Calculations on cubic STO (biaxially strained by -1.6% in the (001) plane) with rigid-ion Morse (force field) yield a strain energy per atom of 5.220 meV per atom and an average in-plane normal stress (+ tensile, − compressive) of -4.446 GPa.

Calculations on B5AlSb6 (Cm, No. 8) with PBEsol yield a heat of formation of 0.4 eV/atom.

Calculations on Cs3NbO8 (I-42m, No. 121) with PBE yield a ρ of 4.266 g/cm3, an average distance from each atom to its closest neighbor of 1.932 Å, a unit cell dimension a of 7.516 Å, a length of lattice vector c of 8.538 Å and an average Cs-site bond length (first coordination sphere) of 3.098 Å. Measurements on Cs3NbO8 (I-42m) find a = 7.395 Å (powder X-ray diffraction).

Calculations on HfZr3O8 (Immm, No. 71) with SevenNet-l3i5+D3(BJ) (machine-learned potential) yield a heat of formation of -3.4 eV/atom.

With PET-OMat-S (machine-learned potential), we obtain for indium oxyfluoride (Fddd, No. 70) (biaxially strained by +1.5% in the (010) plane) a cell volume per atom of 13 Å3/atom. When unstrained InOF (Fddd) is measured, the volume is 12.48 Å³/atom (diffraction).

With non-SCC DFTB (tight binding), we obtain for beta-cristobalite silica (Fd-3m, No. 227) (biaxially strained by -0.5% in the (111) plane) (remark: without LO-TO splitting) a maximum zone-center phonon frequency (no LO-TO splitting) of 1289 cm-1. Experimentally, unstrained SiO2 (P42/mnm) has a highest zone-centre phonon of 966.2 cm⁻¹ (Raman).

With AM05, we obtain for Na4SSe (P4/mmm, No. 123) a CBM effective mass of 0.26 mₑ.

With LDA, we obtain for Ge2YGaTe5 (R3m, No. 160) (remark: without LO-TO splitting) a maximum zone-center phonon frequency (no LO-TO splitting) of 201 cm-1.

Calculations on MnGe2Cr2O6 (Pnnm, No. 58) with PBE+U yield a total magnetic moment per atom of 0.3 μ_B/atom.

Calculations on Mg2ZrTiO6 (I4/m, No. 87) with r²SCAN yield a CBM effective mass of 0.95 mₑ.

Calculations on MgZnO2 (Pmc21, No. 26) with r2SCAN+D3(BJ)-ATM yield a ⟨ε_∞⟩ of 3.389 and a n_∞ (orientational average) of 1.841.

Calculations on Mg3CdO4 (Pm-3m, No. 221) (biaxially strained by -1% in the (001) plane) with r²SCAN yield a strain energy per atom of 2.295 meV per atom and an average in-plane normal stress (+ tensile, − compressive) of -3.172 GPa.

With LAK, we obtain for Mn6IrPtN2 (P4/mmm, No. 123) a mean density of states in a window of roughly ±0.2 eV centred on E_F of 0.661 states/eV per atom, a spin polarisation near the Fermi level of -3.91 % and a largest on-site spin moment of 3.627 Bohr magnetons.

Calculations on Al4As3Sb (Pmm2, No. 25) with LDA (remark: doubtful) yield an orientationally averaged effective hole mass (harmonic average) of 0.362 mₑ.

With PBEsol, we obtain for Ge3Si5 (Amm2, No. 38) (remark: without LO-TO splitting) a maximum zone-center phonon frequency (no LO-TO splitting) of 484 cm-1.

Calculations on Ag2BiGaO4 (P-3m1) with MACE-MPA-0 (machine-learned potential) (remark: without LO-TO splitting) yield a maximum zone-center phonon frequency (no LO-TO splitting) of 565 cm-1.

Calculations on BaSc2SnO6 (P4/mmm, No. 123) with PBE (remark: doubtful: it includes the strain energy of another functional's geometry) yield a heat of formation of -2.3 eV/atom.

With PBE, we obtain for an atomically thin sheet of W2Se3S (remark: doubtful) an EA of 3.5 eV.

With PBEsol, we obtain for silicon nitride (P63/m, No. 176) (at a pressure of 15 GPa, P63 starting geometry) a relative enthalpy ΔH vs. the P63/m polymorph of 0.000 meV per atom.

Calculations on YIn2Al2N5 (Cm, No. 8) (under uniaxial strain of +2% in the [010] direction) with rev-vdW-DF2 yield an orientationally averaged effective hole mass (harmonic average) of 2.530 mₑ.

Calculations on GeSc2Te4 (R-3m, No. 166) with rVV10 yield a bulk modulus K of 34 GPa.

With SevenNet-l3i5 (machine-learned potential), we obtain for hexagonal YGaO3 (P63cm, No. 185) a heat of formation of -2.7 eV/atom.

Calculations on Hf3ZrS6Se2 (Cm, No. 8) ((100) plane strained biaxially by +2.4%, remaining dimensions unchanged) with PBE+D3(BJ) yield a calculated smallest direct gap of 0.750 eV.

Calculations on CuPt-ordered Ga2PAs (R3m, No. 160) with PBE yield a cell volume per atom of 22 Å3/atom.

With rev-vdW-DF2, we obtain for boron arsenide (P63/mmc, No. 194) (under uniaxial strain of +4.5% in the [11-20] direction) a cell volume per atom of 19 Å3/atom. Measurements on unstrained BAs (F-43m) find a volume of 13.63 Å³/atom (diffraction).

Calculations on KLiTa2O6 (Pmm2, No. 25) with LDA (remark: doubtful) yield an orientationally averaged effective hole mass (harmonic average) of 1.635 mₑ.

Calculations on BaSrZr2O6 (P4/mmm, No. 123) with PBEsol yield a cell volume per atom of 14 Å3/atom.

With Tersoff (force field), we obtain for hexagonal-diamond Ge (P63/mmc) (+1.2% biaxial strain in the (0001) plane) a strain energy per atom of 3.656 meV per atom and an average in-plane normal stress (+ tensile, − compressive) of 2.113 GPa.

Calculations on Cu2BiS3 (P21/c, No. 14) (under uniaxial strain of +0.75% in the [100] direction) with PBEsol yield a cell volume per atom of 21 Å3/atom.

With HSE06@PBE, we obtain for potassium niobate (P4mm, No. 99) ((001) plane strained biaxially by -2.4%, remaining dimensions unchanged) a calculated band-gap energy of 3.6 eV.

Calculations on CoNiSi4 (C2/m, No. 12) (biaxially strained by +0.75% in the (001) plane) with PBEsol yield a cell volume per atom of 13 Å3/atom.

Calculations on BaNbIr6Si4 (P6/mmm, No. 191) with PBEsol yield a cell volume per atom of 16 Å3/atom.